First-principles data

SevenNet-l3i5 (machine-learned potential) gives fcc Co(111) (slab thickness = 10.2 Å) a γ_surf of 2.0 J/m^2. In experiments on Co (Fm-3m), the mean surface energy is 2.282 J/m² (high temperature, near melting point).
DFT-PBE predicts that the (100) surface of α-cristobalite SiO2 (P41212) (5.0 Å film) (remark: doubtful: it includes the strain energy of another functional's geometry) has a γ_surf of 0.6 J/m^2. When SiO2 (amorphous) is measured, the mean surface energy is 0.259 J/m² (296 K, surface in air, HF solution calorimetry).
DFT-HSE06 gives the (100) surface of YTaO4 (I-4m2) (4.0 Å film) a calculated Eg^dir of 6.255 eV. Measurements on bulk YTaO4 (C2/c) find a band gap of 5.0 eV (transmittance).
PET-OMAD-S (machine-learned potential) predicts that Ge5 S2 Te3(010) (Cm) (slab thickness = 6.0 Å) has a γ_surf of 0.5 J/m^2.
HSE06@PBE gives Al2 As1 In1 P2(010) (Imm2) (slab thickness = 12.0 Å) a calculated Eg^dir of 2.197 eV.
DFT-r2SCAN predicts that the (311) surface of Mg (Fm-3m) (6.8 Å film) has an electronic DOS in a window of about ±0.2 eV centered on the Fermi energy of 0.491 states/eV per atom.
PBEsol+D3 predicts that Ge1 O4 Si1(001) (P2₁/c) (slab thickness = 7.0 Å) (remark: doubtful: it includes the strain energy of another functional's geometry) has a γ_surf of 2.2 J/m^2.
r2SCAN+D3(BJ) predicts that a S dopant on a N site (site 4 of 4) in Al1 Ga3 N4 (P3m1) (site fraction 1/16) has a substitution energy E_sub of 2.9 eV.
DFT-PBEsol predicts that neutral As on the Al site (site 6 of 6) in Al2 As1 Sb1 (P3m1) (48-atom simulation cell, with respect to the elemental phases) has a formation energy of 1.4 eV.
DFT-PBE gives a neutral Sn vacancy in a sheet of SnGeS4 (24-atom cell) a separation of the outermost nuclei along the surface normal of 3.323 Å, an avg. 1NN radial relaxation around the defect (+ outward, − inward) of -0.737 Å and a maximum atomic displacement in the host lattice of 1.005 Å.
DFT-PBE gives a Nb dopant on a Zr site (site 1 of 2) in Hf1 O8 Zr3 (I4̄2m) (site fraction 1/6) (remark: doubtful) a maximum atom-resolved spin moment of 0.454 μ_B.
PBEsol+D3(BJ) gives Cd1 Mg1 O4 Zn2(112̄0) (P3m1) (slab thickness = 5.0 Å) an EA of 4.1 eV.
MACE-MPA-0 (machine-learned potential) gives Pb6 S5 Se1(101̄0) (P3̄m1) (slab thickness = 3.6 Å) a γ_surf of 0.3 J/m^2.
DFT-r2SCAN gives the (010) surface of TiTaAl4 (Amm2) (3.9 Å film) (remark: doubtful: it includes the strain energy of another functional's geometry) a γ_surf of 2.0 J/m^2.
DFT-r2SCAN gives an atomically thin sheet of In2 S1 Se1 (remark: doubtful) an E_vac − E_VBM of 6.5 eV.
HSE06@PBE predicts that As1 In2 P1 (P3m1) has a calculated Eg^dir of 0.746 eV.